Task: estimate the MACE-MPA-0 (machine-learned potential) result for rhombohedral AlScGa2O6 (space group R-3).
Answer: volume per atom 10.5 A^3/atom

Task: estimate the DFT-LDA result for tetragonal NiMnInAl (space group P4/mmm) (+2% (001) biaxial strain).
Answer: volume per atom 13.6 A^3/atom

Task: estimate the CHGNet 0.3.0 (machine-learned potential) result for Pb3Cd3Sb2WO14 (space group P321).
Answer: volume per atom 17.3 A^3/atom

Q: What does GGA-PBE give for AlNb2C MAX phase?
A: The volume per atom is 14.6 A^3/atom.

In experiments on VSi2 (P6422), the volume is 12.82 Å³/atom (diffraction).
Task: estimate the GGA-PBEsol result for tetragonal VSi2 (space group I4/mmm).
Answer: volume per atom 12.6 A^3/atom

Task: estimate the GGA-PBE result for monoclinic TaLi5S5 (space group C2/m).
Answer: volume per atom 18.3 A^3/atom

Task: estimate the Stillinger-Weber (force field) result for tetragonal Hg2SeTe (space group P-4m2).
Answer: volume per atom 30.8 A^3/atom

In the lab, TiPbO3 (P4mm) shows a volume of 12.66 Å³/atom (90 K, diffraction).
Task: estimate the PW91 result for cubic perovskite TiPbO3.
Answer: volume per atom 12.5 A^3/atom

Task: estimate the DFT-LDA result for hexagonal SnGe (space group P6_3/mmc).
Answer: volume per atom 23.1 A^3/atom

As measured, Cr2SiO4 (Fddd) has a volume of 10.89 Å³/atom (diffraction).
Task: estimate the SevenNet-l3i5 (machine-learned potential) result for Cr2SiO4 (space group Fddd).
Answer: volume per atom 11.6 A^3/atom

Task: estimate the MACE-MPA-0 (machine-learned potential) result for orthorhombic Ti3NbO8 (space group C222) (+1% (001) biaxial strain).
Answer: volume per atom 12.4 A^3/atom

Q: What does PET-OMat-S (machine-learned potential) give for orthorhombic BAlAsSb (space group Pmm2)?
A: The volume per atom is 21.3 A^3/atom.

Q: What does PET-MAD-S 1.6 (machine-learned potential) give for monoclinic MoWO6 (space group P2_1) (under uniaxial strain of -0.75% in the [010] direction)?
A: The volume per atom is 13.7 A^3/atom.

Q: What does GGA-PBEsol give for monoclinic Ti2Sc2O7 (space group C2/m)?
A: The volume per atom is 13.0 A^3/atom.

Q: What does rigid-ion Morse (force field) give for monoclinic Ti2SrBaO6 (space group Pm) (at 3 GPa) (remark: doubtful)?
A: The volume per atom is 12.2 A^3/atom.

Task: estimate the GGA-PBEsol result for monoclinic VTiNb2Se8 (space group C2/m).
Answer: volume per atom 20.4 A^3/atom

Q: What does MS2 give for Ti2MoCN2 (space group P3m1)?
A: The volume per atom is 9.8 A^3/atom.

Task: estimate the DFT-LDA result for trigonal Hf3CN2 (space group P-3m1) (under uniaxial strain of +2% in the [0001] direction).
Answer: volume per atom 11.5 A^3/atom

Task: estimate the PBE+D3(BJ) result for GaAl2As3 (space group I-4m2).
Answer: volume per atom 23.0 A^3/atom

Q: What does MACE-MPA-0 (machine-learned potential) give for tetragonal AlInO3 (space group I4/mcm)?
A: The volume per atom is 10.2 A^3/atom.

Q: What does rev-vdW-DF2 give for AlB2N3 (space group Amm2) (at 3 GPa)?
A: The volume per atom is 9.5 A^3/atom.

Task: estimate the EAM (force field) result for rhombohedral Ni2PdFe (space group R3m) (under uniaxial strain of -2% in the [0001] direction).
Answer: volume per atom 12.1 A^3/atom

Q: What does GGA-PBEsol give for Pd3Nb2Se8 (space group Pbam)?
A: The volume per atom is 22.2 A^3/atom.

Q: What does GGA-PBE give for hexagonal WTa2N3 (space group P-62m)?
A: The volume per atom is 11.2 A^3/atom.